DFT results

1. tetragonal CsLiPb2Cl6 [#123], under 3 GPa pressure: DFT (PBE) lattice constant a 5.447 Å, lattice constant c 11.06 Å, density 3.881 g/cm³, mean distance to the nearest neighbour 2.934 Å, shortest distance from Pb to its first shell of neighbours 2.692 Å, longest distance from Pb to its first shell of neighbours 2.838 Å
2. tetragonal Dy2NiAl12 [#125]: DFT (PBE) lattice constant a 5.893 Å, lattice constant c 16.12 Å
3. monoclinic Mg3Al2N4 [#15], -1.5% (010) biaxial strain: DFT (PBEsol) lattice constant a 9.712 Å, lattice constant b 7.367 Å, lattice constant c 5.348 Å, density 3.175 g/cm³, mean distance to the nearest neighbour 1.967 Å, shortest distance from N to its first shell of neighbours 1.853 Å; vs experiment: unstrained Mg3Al2N4 (hexagonal): density = 3.05 g/cm³
4. monoclinic Cu2MnTlF7 [#15]: PBE+U lattice constant a 13.45 Å, lattice constant b 7.600 Å, lattice constant c 7.164 Å, β of the conventional cell 117.4 °
5. W2MoReTe8 [Pm], at 4 GPa: PBE+D3(BJ) lattice constant a 6.239 Å, lattice constant b 3.413 Å, lattice constant c 12.98 Å, density 10.08 g/cm³, mean distance to the nearest neighbour 2.701 Å, shortest distance from Re to its first shell of neighbours 2.661 Å
6. monoclinic Y3Sc4N7 [#8], -3% (001) biaxial strain: r2SCAN meta-GGA lattice constant a 14.02 Å, lattice constant b 3.212 Å, lattice constant c 8.194 Å, density 5.255 g/cm³, mean distance to the nearest neighbour 2.230 Å, shortest distance from Y to its first shell of neighbours 2.242 Å
7. hexagonal FeTaS4 [#187]: PBE+D3(BJ) lattice constant a 3.233 Å, lattice constant c 11.44 Å, density 5.853 g/cm³, mean distance to the nearest neighbour 2.366 Å
8. orthorhombic Na4AgF3Br2 [#71], uniaxially strained by +2% along [010]: DFT (PBEsol) lattice constant a 3.582 Å, lattice constant b 5.578 Å, lattice constant c 18.48 Å, density 3.746 g/cm³, mean distance to the nearest neighbour 2.456 Å, shortest distance from Br to its first shell of neighbours 2.806 Å
9. Rb2PtS2 [Immm]: DFT (PBE) lattice constant a 3.686 Å, lattice constant b 7.372 Å, lattice constant c 10.02 Å, density 5.247 g/cm³, mean distance to the nearest neighbour 2.808 Å, shortest distance from Rb to its first shell of neighbours 3.433 Å; vs experiment: a = 3.64, b = 7.33, c = 9.87 Å (diffraction, on the paper's own axes)
10. orthorhombic In3AsSb2 [#44], +0.75% (001) biaxial strain: DFT (PBEsol) lattice constant a 4.547 Å, lattice constant b 13.63 Å, lattice constant c 6.306 Å, density 5.632 g/cm³, mean distance to the nearest neighbour 2.707 Å, shortest distance from In to its first shell of neighbours 2.645 Å
11. tetragonal K2SnGeCl6 [#123], under 4 GPa pressure: DFT (PBEsol) lattice constant a 5.133 Å, lattice constant c 10.25 Å, density 2.965 g/cm³, mean distance to the nearest neighbour 2.730 Å, shortest distance from Cl to its first shell of neighbours 2.477 Å, longest distance from Cl to its first shell of neighbours 2.648 Å
12. tetragonal In2AsSb [#115], under 3 GPa pressure: r2SCAN meta-GGA lattice constant a 4.400 Å, lattice constant c 6.227 Å, density 5.873 g/cm³, mean distance to the nearest neighbour 2.665 Å
13. WCrO6 [P4cc], at 2.5 GPa: DFT (PBEsol) lattice constant a 4.932 Å, lattice constant c 7.896 Å, density 5.737 g/cm³, mean distance to the nearest neighbour 1.729 Å
14. rhombohedral MnFeCo3Ni3 [#166], -0.8% (0001) biaxial strain: DFT (PBEsol) lattice constant a 4.882 Å, lattice constant c 12.17 Å, density 9.197 g/cm³, mean distance to the nearest neighbour 2.441 Å, shortest distance from Fe to its first shell of neighbours 2.441 Å, longest distance from Fe to its first shell of neighbours 2.469 Å
15. delta-zirconium dihydride [#225]: DFT (PBEsol) lattice constant a 4.763 Å, density 5.731 g/cm³, mean distance to the nearest neighbour 2.063 Å; vs experiment: ZrH2 (I4/mmm): density = 5.61 g/cm³ (298 K)
16. orthorhombic tantala (Ta2O5) [#65], initial space group Cmmm: DFT (PBEsol) lattice constant a 3.845 Å, lattice constant b 13.02 Å, lattice constant c 3.865 Å, density 7.585 g/cm³, mean distance to the nearest neighbour 1.936 Å, shortest distance from Ta to another atom 1.903 Å; vs experiment: Ta2O5 (phase not stated): density = 8.2 g/cm³ (given as specific gravity)
17. tetragonal Pb2FeNbO6 [#123]: DFT (PBEsol) lattice constant a 3.954 Å, density 8.855 g/cm³, mean distance to the nearest neighbour 2.105 Å, shortest distance from O to its first shell of neighbours 1.974 Å; vs experiment: PbNb0.5Fe0.5O3 (alloy, rhombohedral perovskite, R3m): density = 8.47 g/cm³ (ceramic, 298 K, X-ray density, X-ray diffraction)
18. příbramite (copper antimony diselenide) [#62], -3% (010) biaxial strain: DFT (PBE) lattice constant a 6.271 Å, lattice constant b 4.141 Å, lattice constant c 14.58 Å, density 6.023 g/cm³, mean distance to the nearest neighbour 2.461 Å, shortest distance from Cu to its first shell of neighbours 2.394 Å
19. Fe2Co3Pt [Cmmm]: DFT (PBEsol) lattice constant a 4.102 Å, lattice constant b 12.16 Å, lattice constant c 2.808 Å, density 11.47 g/cm³, mean distance to the nearest neighbour 2.410 Å
20. rhombohedral CoNiO2 [#166], -2.4% (0001) biaxial strain: DFT (PBE) lattice constant a 2.842 Å, lattice constant c 15.55 Å, density 6.852 g/cm³, mean distance to the nearest neighbour 2.083 Å, shortest distance from Co to its first shell of neighbours 2.107 Å, longest distance from Co to its first shell of neighbours 2.107 Å
21. orthorhombic MoPt2Si3 [#26], uniaxially strained by -1% along [001]: DFT (PBEsol) lattice constant a 3.500 Å, lattice constant b 9.149 Å, lattice constant c 5.408 Å, density 10.94 g/cm³, mean distance to the nearest neighbour 2.430 Å, shortest distance from Mo to its first shell of neighbours 2.517 Å; vs experiment: MoPt2Si3 (Pmc21): a = 3.484, b = 9.151, c = 5.482 Å (293 K, diffraction, on the paper's own axes)
22. orthorhombic BaCa2Ti3O9 [#65], +0.5% (100) biaxial strain: DFT (PBEsol) lattice constant a 5.502 Å, lattice constant b 16.56 Å, lattice constant c 3.912 Å, density 4.705 g/cm³, mean distance to the nearest neighbour 2.090 Å, shortest distance from Ti to its first shell of neighbours 1.923 Å
23. tetragonal Bi2TiAlO6 [#87], under 3 GPa pressure: DFT-LDA lattice constant a 5.301 Å, lattice constant c 7.790 Å, density 8.933 g/cm³, mean distance to the nearest neighbour 2.007 Å, shortest distance from Ti to its first shell of neighbours 1.949 Å, longest distance from Ti to its first shell of neighbours 1.982 Å
24. rhombohedral LaPt2Si [#166], uniaxially strained by -1% along [11-20]: DFT (PBEsol) lattice constant a 4.194 Å, lattice constant c 15.73 Å, density 11.66 g/cm³, mean distance to the nearest neighbour 2.645 Å, shortest distance from La to its first shell of neighbours 3.101 Å, longest distance from La to its first shell of neighbours 3.570 Å
25. orthorhombic CaCeZr2O7 [#74], +1.5% (100) biaxial strain: DFT (PBE) lattice constant a 7.381 Å, lattice constant b 7.714 Å, lattice constant c 10.80 Å, density 5.128 g/cm³, mean distance to the nearest neighbour 2.156 Å, shortest distance from Ce to its first shell of neighbours 2.257 Å
26. orthorhombic SrAg2 [#74]: DFT (PBE) lattice constant a 4.849 Å, lattice constant b 7.771 Å, lattice constant c 8.390 Å, density 6.374 g/cm³, mean distance to the nearest neighbour 3.003 Å, shortest distance from Sr to its first shell of neighbours 3.349 Å; vs experiment: a = 4.817, b = 7.71, c = 8.263 Å (diffraction, on the paper's own axes)
27. trigonal Cr2MnSb3 [#164], -0.5% (0001) biaxial strain: DFT (PBEsol) lattice constant a 3.945 Å, lattice constant c 16.89 Å, density 7.650 g/cm³, mean distance to the nearest neighbour 2.673 Å, shortest distance from Sb to its first shell of neighbours 2.660 Å, longest distance from Sb to its first shell of neighbours 2.693 Å
28. RbCrSn3O8 [Cm]: PBE+U lattice constant a 14.87 Å, lattice constant b 3.214 Å, lattice constant c 10.56 Å, β of the conventional cell 134.4 °
29. Sr2HfRuO6 [I4/m]: DFT (PBEsol) lattice constant a 5.616 Å, lattice constant c 8.038 Å, density 7.216 g/cm³, mean distance to the nearest neighbour 2.110 Å, shortest distance from Hf to its first shell of neighbours 2.044 Å, longest distance from Hf to its first shell of neighbours 2.045 Å
30. orthorhombic silicon dioxide (SiO2) [#63], -0.5% (100) biaxial strain: r2SCAN meta-GGA lattice constant a 9.726 Å, lattice constant b 10.29 Å, lattice constant c 8.949 Å, density 1.782 g/cm³, mean distance to the nearest neighbour 1.603 Å, shortest distance from O to its first shell of neighbours 1.597 Å; vs experiment: unstrained SiO2 (α): density = 2.6 g/cm³
31. wurtzite GaN [P63mc]: DFT (PBE) lattice constant a 3.218 Å, lattice constant c 5.243 Å, density 5.912 g/cm³, mean distance to the nearest neighbour 1.967 Å; vs experiment: a = 3.189, c = 5.186 Å (300 K), density = 6.15 g/cm³ (wurtzite, 300 K)
32. cubic Y4Sb2Te3 [#215]: r2SCAN meta-GGA lattice constant a 7.180 Å, density 4.405 g/cm³, mean distance to the nearest neighbour 3.021 Å, shortest distance from Sb to its first shell of neighbours 2.948 Å, longest distance from Sb to its first shell of neighbours 3.270 Å